Computed values

| Crystal | Space group | System | Functional | Calculated band gap [eV] | expt. |
|---|---|---|---|---|---|
| Ta$_5$V$_5$Ru$_2$ | Pmma | periodic 2/2 multilayer | HSE | 0.0 | - |
| ZnCoPd$_6$ | P-6m2 | periodic 1/1 multilayer | AM05 | 0.0 | - |
| PdCu$_3$ | I4/mmm | - | HSE03+SOC | 0.0 | PdCu3 (Fm-3m): band gap 0 eV (a metal, no gap) |
| ErPdAsP | P4/nmm | - | PBEsol+SOC | 0.0 | - |
| NiHgGa | P42/mmc | - | GGA-PBEsol | 0.0 | - |
| SnGeS$_4$ | I-4 | periodic 1/1 multilayer | TPSSh | 3.1 | - |
| PtSi$_2$ | Fm-3m | - | r²SCAN | 0.0 | - |
| NaCaSb | F-43m | - | TASK | 2.7 | - |
| Sn2Pb2TeSSe2 | Cm, no. 8 | superlattice, 1/1 stacking | HSE | 0.9 | - |
| BaCa$_2$Mg | P4mm | - | HSE | 0.0 | - |
| indium(II) sulfide (InS) | Fm-3m | - | HSE | 0.0 | InS (Pnnm): band gap 1.9 eV (single crystal, 300 K, optical measurements) |
| SnAsSe$_3$ | - | isolated sheet, double layer, interlayer rotation 180°, Se over a subsurface Se site | rev-vdW-DF2 | 0.0 | - |
| SmScAs$_2$ | R-3m | - | HSE | 0.0 | - |
| Ag$_2$ZnCdInGa | Pm | periodic 1/1 multilayer | HSE | 0.0 | - |
| Y4C2SeS | R3m | 1 + 1 superlattice | WC | 0.3 | - |
| Pt$_{10}$InPb | Pmmm | - | HSE | 0.0 | - |
| dichromium phosphide (Cr$_2$P) | Fm-3m | - | HSE | 0.0 | - |
| indium monochloride (InCl) | Fm-3m | - | HSE | 2.2 | - |
| ZrPd2Zn | P63/mmc | - | GGA-PBEsol | 0.0 | - |
| Li$_2$Au$_2$SeS | Amm2 | periodic 1/1 multilayer | r²SCAN | 1.2 | - |
| Zn$_2$SeS | P-4m2 | periodic 3/3 multilayer | DD-PBE0 | 2.7 | - |
| Rb6TeSe5 | P31m | - | r²SCAN | 1.1 | - |
| Ca2CdZnS4 | Pmm2 | - | GGA-PBEsol | 2.0 | - |
| WRh2Ni | Amm2 | - | r²SCAN | 0.0 | - |